At the MACE-MPA-0 (machine-learned potential) level, P at the N position in Ti6CN2 (P42/mnm) (1 in 8) shows a substitution energy of 2.6 eV.

According to rVV10, Sc2Sb2Se3Te3 (Cm) (remark: without LO-TO splitting) has a highest zone-center phonon of 241 cm-1.

According to r²SCAN, the (101) facet of Ta5Mo4Pt (P4/mmm) (6.3 Å film) (remark: doubtful) has a density of states within about 0.2 eV of the Fermi level of 0.791 states/eV per atom.

According to r2SCAN+SOC, I substituting for Te in Cu2CdGeS2Te2 (C2) (1 in 8) has a calculated gap between filled and empty levels of 0.000 eV.

According to GGA-PBEsol, a film, in (001) orientation, of Mg5In2Sn2 (about 12 Å thick (on the ordered crystal's own axes), with Cd for the outermost In) has a work function of 3.8 eV.

At the GGA-PBEsol level, Sn at the Al position (site 1 of 2) in ordered Ga0.4Al0.6N (I-4m2) (1 in 15) shows a calculated widest gap near the Fermi level of 2.465 eV and a calculated gap between filled and empty levels of 0.000 eV. In experiments on Ga0.4Al0.6N (alloy, wurtzite, P63mc), the band gap is 4.72 eV (film, 295 K, optical transmission).

According to r²SCAN, Al at the Sn position in a sheet of WSnS4 (1 in 6) (remark: doubtful: the cells may differ in a second way, such as a distortion that only some of them made, so their differences needn't come from the stated change) has a density of states within about 0.4 eV of the Fermi level of 0.344 states/eV per atom.

At the DFT-LDA level, ZrWSi (Pnma) shows a density of states within about 0.4 eV of the Fermi level of 0.427 states/eV per atom.

According to r²SCAN, Ba2Al3GaO8 (P3) (remark: doubtful) has a hole mass (harmonic mean over directions) of 2.509 m_e.

According to HISS, In5N2P2Sb (I-4m2) (remark: doubtful) has a density of states within about 0.2 eV of the Fermi level of 0.171 states/eV per atom.

At the GGA-PBEsol level, the (110) surface of Sc3Pt2In (P4/mmm) (9.3 Å film) shows a density of states within about 0.2 eV of the Fermi level of 0.654 states/eV per atom.

According to GGA-PBEsol, a neutral vanadium vacancy in Hf3TiVN5 (R3m) (40-atom cell, from the pure elements) has a formation energy of 1.7 eV.

According to HSE, the (110) facet of CsYHgSe3 (Cmcm) (8.1 Å film) has a surface energy of 0.3 J/m2.

According to optB88-vdW, NaAl11N12 (R3) (far pair) has a calculated widest gap near the Fermi level of 3.574 eV and a calculated gap between filled and empty levels of 0.000 eV.

According to r²SCAN, CsRb2K2LiBi2 (R-3m) has a volume of 43 Å³/atom.

According to HISS, an atomically thin sheet of LiTlCl4 (C2/m) (1 layer) has an electron effective mass of 0.61 m_e.

At the r²SCAN level, an atomically thin sheet of InGaSe3 (C2/m) (1 layer) shows an ionization potential of 6.5 eV.

At the r2SCAN+SOC level, Zr2Ta3Si4 (P21/c) shows a density of states within about 0.4 eV of the Fermi level of 0.329 states/eV per atom.

At the r²SCAN level, the (110) surface of Zr6N5 (C2/m) (4.6 Å film) shows a mean distance to the nearest neighbour of 2.136 Å, a distance between the film's outermost nuclei of 3.549 Å and a shortest distance between two atoms of 2.088 Å.

According to HSE, the (010) facet of HgZn3STe3 (Amm2) (12.7 Å film) has an electron affinity of 4.7 eV.

According to PBEsol+SOC, the (001) surface of PrAsO4 (I41/a) (11.5 Å film) has a magnetic moment of 0.3 μB/atom.

According to HSE, F at the O position (next to 2 Sn) in Ba3ScSn2O9 (P-3m1) (1 in 18) has a density of states within about 0.4 eV of the Fermi level of 0.415 states/eV per atom.

At the PET-OMAD-S (machine-learned potential) level, IrCu8 (I4/mmm) shows an elastic constant C44 of 85.48 GPa, a Poisson's ratio (Hill average) of 0.358, a longitudinal speed of sound in a polycrystal of 4.660 km/s, a transverse speed of sound in a polycrystal of 2.193 km/s and an elastic Debye temperature of 323.8 K.

At the PET-OMat-S (machine-learned potential) level, Cd at the Al position in In2AlAs3 (Cm) (1 in 5) shows a substitution energy of 1.1 eV.

At the OFR2 level, Mg2Zn4Se2S3Te (Cm) (remark: doubtful: it includes the strain energy of another functional's geometry) shows a formation energy of -0.9 eV/atom.

According to PBE0-1/3, Ge6STe5 (Pm) (remark: doubtful) has a calculated widest gap near the Fermi level of 1.342 eV and a calculated gap between filled and empty levels of 1.342 eV.

According to MACE-MPA-0 (machine-learned potential), Ni at the Cu position in Rh3Cu (I4/mmm) (1 in 8) has a substitution energy of 0.0 eV.

At the GGA-PBEsol level, Cr2Fe5 (I4/mmm) shows a volume of 11 Å³/atom.

According to MS0, the (001) facet of RbHgBr3 (C2/m) (10.2 Å film) has a calculated smallest direct gap of 2.959 eV.

At the HSE03 level, Na substituting for Sr in Sr2Zn7Al (C222) (1 in 6) shows a density of states within about 0.4 eV of the Fermi level of 0.420 states/eV per atom.

At the r²SCAN level, the (010) surface of SrH2PbO2Br2 (Cm) (4.0 Å film) shows a distance between the film's outermost nuclei of 5.649 Å and a shortest distance between two atoms of 0.958 Å.

At the DFT-LDA level, P substituting for C (next to 5 Al) in Al4Zr2C5 (R-3m) (20% P) shows a density of states within about 0.4 eV of the Fermi level of 0.138 states/eV per atom.